GFN1-xTB (tight binding) gives trigonal Mo$_{4}$S$_{3}$Se$_{5}$ in #156 (P3m1 order with 15% unlike pairs) (remark: doubtful: it relaxed to a cell whose proportions differ from the given one's by over 8%) an atomic volume of 19.4 Å³ per atom.
PBEsol gives a sheet of PtSe2 (+1.5% biaxial strain in its plane) a lowest Γ-point phonon frequency excluding acoustic modes (imaginary reported as negative) of 177.0 cm-1.
GFN1-xTB (tight binding) predicts that w-boron nitride in #186 (+0.75% biaxial strain in the (0001) plane) has a lowest Γ-point phonon frequency excluding acoustic modes (imaginary reported as negative) of 454.2 cm-1.
PBE gives rhombohedral Al$_{2}$AsSb in #160 (-1% biaxial strain in the (11-20) plane) a lattice strain Δd/d$_{0}$ of the (11-20) planes of 0.622 %.
MEAM (force field) predicts that orthorhombic MnFe$_{7}$ in #65 (+0.5% biaxial strain in the (010) plane) has an elastic strain energy of 0.589 meV/atom and an average in-plane normal stress (+ tensile, − compressive) of 1.585 GPa.
PBE gives orthorhombic Mo$_{3}$WSi$_{8}$ in #71 a ΔH$_{f}$ of -0.46 eV atom⁻¹.
rVV10 gives monoclinic MgZnCl$_{4}$ in #10 an atomic volume of 21.9 Å³ per atom.
HSE06@PBE predicts that GeSi5 in P3m1 (+2% biaxial strain in the (0001) plane, other dimensions held) has a calculated direct band gap of 1.030 eV.
PBE+D3(BJ) gives hexagonal NbWSe$_{4}$ in #187 a ΔH$_{f}$ of -0.69 eV atom⁻¹.
PBE gives MnFe2Pt3 in P2/m an average Pt-site bond length (12 nearest neighbors) of 2.729 angstrom.
PBEsol predicts that an ultrathin sheet of cupric chromate (remark: doubtful) has a net spin moment of 0.04 μ_B/atom.
SevenNet-l3i5 (machine-learned potential) gives rhombohedral ScIn$_{3}$O$_{6}$ in #146 (remark: without LO-TO splitting) an ω$_{max}$(Γ) of 583 cm-1.
PBE predicts that orthorhombic In$_{2}$GaAl$_{4}$P$_{7}$ in #44 (-1% biaxial strain in the (001) plane) has a longest center-to-vertex distance in the In coordination polyhedron of 2.556 angstrom and a lattice strain Δd/d$_{0}$ of the (001) planes of 0.967 %.
MACE-MPA-0 (machine-learned potential) predicts that Ag3Cu3Sn2 in Pmm2 has an atomic volume of 17.1 Å³ per atom.
MACE-MPA-0 (machine-learned potential) gives hexagonal Ru$_{2}$PdIrSi$_{2}$ in #187 an elastic constant C$_{11}$ of 350.2 GPa, an elastic constant C$_{12}$ of 401.3 GPa, an elastic constant C$_{13}$ of 210.7 GPa, an elastic constant C$_{33}$ of 417.6 GPa and an elastic constant C$_{44}$ of 75.69 GPa.
LDA predicts that orthorhombic ScB$_{3}$Sb$_{4}$ in #44 (at 3 GPa) has a density of states within about 0.2 eV of the Fermi energy of 0.534 states/eV per atom.
PBE0 predicts that cubic LiBaTiBiO$_{6}$ in #216 (at 12 GPa) has a calculated direct band gap of 3.442 eV.
HSE06 gives La4Zr3O12 in R-3 (on the lattice of La4Ti3O12) a calculated direct band gap of 5.770 eV.
PBEsol predicts that rhombohedral AlGaO$_{3}$ in #161 has a harmonic mean of the directional hole effective masses of 1.504 m0.
LAK gives kesterite Cu2ZnSnSe4 in I-4 (remark: doubtful: it includes the strain energy of another functional's geometry) a ΔH$_{f}$ of -0.51 eV atom⁻¹. Experimentally, it has a formation enthalpy of -392 kJ/mol (calorimetry of direct synthesis from the elements).
PBEsol predicts that cubic Ge$_{5}$SiN$_{8}$ in #216 (+3% uniaxial strain along [111]) has an effective mass of electrons of 0.40 m0.
r2SCAN gives orthorhombic YSc$_{4}$N$_{5}$ in #71 (+1.5% shear strain between [100] and [010]) an elastic strain energy of 1.387 meV/atom and a shearing stress of 2.439 GPa.
MACE-MPA-0 (machine-learned potential) gives rhombohedral CdMn$_{4}$S$_{5}$ in #166 (+1.5% biaxial strain in the (0001) plane) an atomic volume of 18.2 Å³ per atom.
PBE gives NiCo2SiGe in P-6m2 (-3% biaxial strain in the (0001) plane) a lattice strain Δd/d$_{0}$ of the (0001) planes of 2.160 %.
MACE-MPA-0 (machine-learned potential) predicts that LaRh2As2 in P4/nmm has an atomic volume of 18.9 Å³ per atom.
PBE+D3(BJ) predicts that trigonal TiReS$_{3}$Se in #156 has an atomic volume of 18.0 Å³ per atom.
SevenNet-0 (machine-learned potential) predicts that Cu6AlSn in Pmm2 (+3% uniaxial strain along [001]) has an elastic strain energy of 2.074 meV/atom and a uniaxial stress (tension positive) of 1.654 GPa.
PBE gives CsCl-type RuGa (on the lattice of RuAl) a density of states within about 0.2 eV of the Fermi energy of 0.884 states/eV per atom and an average v$_{F}$ of 4.851 10⁵ m/s.
PBE predicts that monoclinic Sc$_{2}$AlGaO$_{6}$ in #8 (+2.4% biaxial strain in the (010) plane, other dimensions held) has a calculated direct band gap of 2.620 eV.
GFN1-xTB (tight binding) gives monoclinic SnSi$_{7}$Ge$_{8}$ in #8 (-1.2% biaxial strain in the (100) plane) (remark: doubtful: the gap is so narrow that the bands may be inverted) a harmonic mean of the directional hole effective masses of 0.191 m0.
PBEsol predicts that wurtzite indium monophosphide (+3% uniaxial strain along [0001]) has a lowest Γ-point phonon frequency excluding acoustic modes (imaginary reported as negative) of 53.41 cm-1.
r2SCAN gives TiNbCN in R3m a density of states within about 0.2 eV of the Fermi energy of 0.340 states/eV per atom and an average v$_{F}$ of 6.410 10⁵ m/s.